Calculated properties

formula & space group & theory & average volume per atom [Å³ per atom] & experiment \\
\hline
Na2CdSnTe4 & I-4 & PBEsol & 37.3 & - \\
Ta$_{5}$Mo & P2/m & BEEF-vdW & 17.9 & - \\
Ti$_{3}$Fe$_{2}$Ga & P4/mmm & PBEsol & 13.4 & - \\
gray As & - & vdW-DF3-opt1 & 21.4 & volume 21.33 Å³/atom (78 K, diffraction) \\